DFT results

Ni$_{2}$GaZn (space group P6$_{3}$/mmc) / r²SCAN / cell volume per atom: 12.7 Å^3/atom
Mg$_{2}$HgZn$_{3}$Te$_{6}$ (space group P3m1) / HSEsol / cell volume per atom: 30.6 Å^3/atom
TiNiIn$_{5}$ (space group P4/mmm) / PET-OMat-S (machine-learned potential) / cell volume per atom: 21.0 Å^3/atom
SnPt$_{4}$S$_{3}$Se$_{7}$ (space group P3m1) / rVV10 / cell volume per atom: 21.9 Å^3/atom
SrCaSb$_{4}$ (space group P$\bar{1}$) / PET-OMat-S (machine-learned potential) / cell volume per atom: 31.0 Å^3/atom
MgAl$_{2}$S$_{4}$ (space group P$\bar{4}$2m) / r2SCAN+D3(BJ)-ATM / cell volume per atom: 21.5 Å^3/atom; vs experiment: MgAl2S4 (Pnma): volume = 19.10 Å³/atom (diffraction)
Ba$_{2}$MnTeO$_{6}$ (space group Fm$\bar{3}$m) / PBEsol (remark: not the ground state) / cell volume per atom: 13.6 Å^3/atom; vs experiment: volume = 13.84 Å³/atom (100 K, diffraction)
PtSi$_{4}$C$_{4}$Sn (space group P3m1), +1.5% biaxial strain in the (11-20) plane / r²SCAN / cell volume per atom: 13.0 Å^3/atom
Sc$_{2}$Ni$_{2}$Ge (space group Immm), +3% biaxial strain in the (010) plane / r2SCAN+rVV10 / cell volume per atom: 16.1 Å^3/atom
AuBr (space group Cmme) / rev-vdW-DF2 / cell volume per atom: 28.0 Å^3/atom; vs experiment: AuBr (I41/amd): volume = 27.85 Å³/atom (diffraction)
CaLuNO (space group Pmma) / rev-vdW-DF2 / cell volume per atom: 16.1 Å^3/atom
Ca$_{2}$AuO$_{2}$Br (space group R$\bar{3}$m), -4.5% biaxial strain in the (0001) plane / r²SCAN / cell volume per atom: 18.7 Å^3/atom
Ga$_{4}$PAsSb$_{2}$ (space group Pmm2), +0.75% uniaxial strain along [010] / HSE06 / cell volume per atom: 25.2 Å^3/atom
GaAl$_{2}$P$_{3}$ (space group I$\bar{4}$m2), +1% biaxial strain in the (001) plane / GFN1-xTB (tight binding) / cell volume per atom: 22.0 Å^3/atom
BaIrBr6 (space group R-3m, No. 166) / PBEsol / cell volume per atom: 28.9 Å^3/atom
TiTaCr$_{4}$ (space group F$\bar{4}$3m), -1% biaxial strain in the (110) plane / MACE-MPA-0 (machine-learned potential) / cell volume per atom: 13.6 Å^3/atom